compound, space group, case, functional, remark, volume [A^3/atom], expt.
Cu2ZnO4, #141, -, DFT (PBEsol), -, 10.9, -
Ti3Cu, Pm-3n, -, EAM (force field), -, 16.5, Ti3Cu (P4/mmm): volume = 15.53 Å³/atom (diffraction)
Ta2Nb3CN4, #156, -, AM05, -, 10.8, -
aluminum sulfide, #167, external pressure of 4 GPa, DFT (r2SCAN), -, 16.6, -
Cu2GaAlS4, #82, -, DFT (PBEsol), -, 18.2, -
Pb3CdTe4, #12, -, DFT (PBEsol), -, 31.7, -
MgTlO6I, #149, -, revTPSS, -, 12.4, -
Ti6AlSiC4, #187, -, DFT (PBEsol), -, 12.1, -
CuPt4, #87, biaxially strained by +1.6% in the (001) plane, DFT (PBEsol), -, 14.5, -
Hf2ZrS2Se4, C2/m, -3% biaxial strain in the (001) plane, rVV10, -, 24.0, -
K2RbTlI4, #10, -, PET-OMat-S (machine-learned potential), -, 47.6, -
In4Se3S, #160, uniaxial strain ∥ [11-20]: +1%, r2SCAN+D3(BJ)-ATM, -, 29.0, -
Be2Zn3CdTe6, #1, -, HISS, -, 27.1, -
SnSiO4, #30, -, rigid-ion Morse (force field), -, 10.5, -
SnSi6C, #8, -, r2SCAN+SOC, -, 18.5, -
SrNbO3, I4/mcm, -, OFR2, -, 13.0, SrNbO3 (Pnma): volume = 13.07 Å³/atom (diffraction)
Ag2AuIn, #216, -, DFT (r2SCAN), -, 18.4, -
Ru3ZnSiGe, #139, -, hybrid DFT (HSE06), -, 13.0, -
Cu2SnSiO6, Pmm2, -, DFT (PBEsol), not the ground state; doubtful: it relaxed to a cell whose proportions differ from the given one's by over 8%, 12.0, -
Zr2PbGeS6Se2, #8, -, r2SCAN+D3(BJ), -, 23.6, -
Ca2BiBr, #166, uniaxial strain ∥ [0001]: +1%, PET-OMat-S (machine-learned potential), -, 34.0, -
Al4N3P, #25, -, hybrid DFT (HSE06), -, 12.3, -
magnesium oxide, #136, -, PET-OMAD-S (machine-learned potential), -, 12.5, MgO (Fm-3m): volume = 9.34 Å³/atom (diffraction)
LiTiRhGe, #216, -, MS1, -, 13.5, -
AgHfPO5, C2/c, -, DFT (r2SCAN), -, 13.1, -
Hf2S, P63/mmc, -, hybrid DFT (HSE06), -, 19.4, -
Li3UO4, I4/mmm, +3% uniaxial strain along [100], HISS, -, 10.5, -
LaRh2NiB, #123, -, DFT (PBEsol), -, 14.5, -
In3GaAlP5, #8, external pressure of 6 GPa, DFT (r2SCAN), -, 21.9, -
TiSn2Se6, #12, uniaxial strain ∥ [010]: -3.6%, rVV10, -, 25.6, -
Al3GaPAs3, #160, -, PET-OMAD-S (machine-learned potential), -, 22.2, -
Al2B4AsP3Sb2, #8, -, DFT (PBEsol), -, 16.9, -